First-principles data

## Cr-Co compound CrCo₃ in Pm3̄m
DFT-PBEsol results
ΔEf: 0.01 eV/atom

## Ba₄Te₃O in Pm3̄m
PET-OMAD-S (machine-learned potential) results
GH: 19.46 GPa
Hill-averaged Young's modulus: 49.05 GPa
highest Gamma-point phonon wavenumber of the calculated cell: 129.9 cm^-1
νH: 0.260
vL (polycrystal): 3.412 km s⁻¹
aggregate shear-wave velocity VS: 1.943 km s⁻¹

## Hf₂ZrTiO₈ (hafnium zirconium titanium oxide) in Cmm2, +2.4% biaxial strain in the (001) plane
CHGNet 0.3.0 (machine-learned potential) results
volume per atom: 12.7 Å3/atom

## Al₂GaAgIr₂Ti₃ in Amm2
GAM results
ΔEf: -0.46 eV/atom

## Zn₃Hg₂S₂Te₃ in R3m
hybrid DFT (HSE06) results
calculated Eg^dir: 0.225 eV

## ordered Hf₀.₅Zr₀.₅V₅ in C2/m, +0.8% biaxial strain in the (001) plane
DFT (r2SCAN) results
unit-cell edge length a: 9.059 Å
unit-cell parameter b: 6.216 Å
unit-cell edge length c: 6.731 Å
crystal density: 7.251 g/cm^3
mean nearest-neighbor separation: 2.514 Å
shortest Zr–neighbor distance in the first coordination shell: 2.747 Å

## ZrNbAs in I4/mmm, on the lattice of ZrNbSb
r2SCAN+SOC results
calculated E_gap: 0.00 eV

## MgBe₂HgTe₄ (magnesium beryllium mercury telluride) in P4̄2m
DFT (r2SCAN) results
remark: doubtful
average ε∞: 7.763
zero-frequency electronic refractive index (directional average): 2.786

## Mg₂In₃GaO₈ (magnesium indium gallium oxide) in R3̄m, -1.2% biaxial strain in the (11-20) plane
HSEsol+SOC results
calculated Eg^dir: 3.599 eV

## MgSnP₂ (magnesium tin phosphide) in I4̄2d
DFT (r2SCAN) results
ΔEf: -0.41 eV/atom

## Al₂Te₂BrI in Cm
rVV10 results
lowest optical phonon frequency at Γ (imaginary shown as negative): 33.79 cm^-1

## CaPbO3 in C2/m
DFT-PBEsol results
lowest optical phonon frequency at Γ (imaginary shown as negative): 78.03 cm^-1

## Mg-Pt-Cu compound Mg₂PtCu in Fm3̄m
SCAN+rVV10 results
volume per atom: 14.8 Å3/atom

## ditungsten nitride in P6₃/mmc, +3% biaxial strain in the (10-10) plane
PET-MAD-S 1.6 (machine-learned potential) results
remark: without LO-TO splitting
highest-frequency Γ mode without LO–TO splitting: 512 cm^-1

## cubic inverse perovskite Sr₃GeO
MACE-MPA-0 (machine-learned potential) results
volume per atom: 25.7 Å3/atom
experimental value: Sr3GeO (Pnma): volume = 25.73 Å³/atom (diffraction)

## W-Ir-Ru compound W₂IrRu in Cmmm
BLYP results
calculated E_gap: 0.00 eV

## Y4InGaN6 in P2/m
PET-OMat-S (machine-learned potential) results
remark: without LO-TO splitting
highest-frequency Γ mode without LO–TO splitting: 564 cm^-1

## Ti₄MoWC₄ (titanium molybdenum tungsten carbide) in Pm
SevenNet-l3i5 (machine-learned potential) results
volume per atom: 12.0 Å3/atom

## Al₃GaAs₂Sb₂ in P3m1
DFT (LDA) results
volume per atom: 25.3 Å3/atom

## HgCdMg₃SeTe₄ in Cm
r2SCAN+D3(BJ) results
remark: doubtful: it includes the strain energy of another functional's geometry
energy of mixing ΔE_mix (reference states: Cd₄HgSeTe₄ and Mg₄HgSeTe₄, both in space group Imm2): -3.756 meV per atom

## YCo₂B₂ (yttrium cobalt boride) in Fddd
DFT-PBEsol results
θD from elastic constants: 447.1 K

## Rb₄MgP₂ (rubidium magnesium phosphide) in R3̄m
hybrid DFT (HSE06) results
volume per atom: 41.3 Å3/atom

## wurtzite zinc telluride in P6₃mc, +2.4% biaxial strain in the (0001) plane
DFT (LDA) results
volume per atom: 27.7 Å3/atom
experimental value: unstrained ZnTe (P63mc): volume = 27.59 Å³/atom (diffraction)

## Ti-Au-Sn compound TiAu₂Sn in P4/mmm
DFT-PBEsol results
electrical resistivity at 300 K: 29.9 micro-ohm cm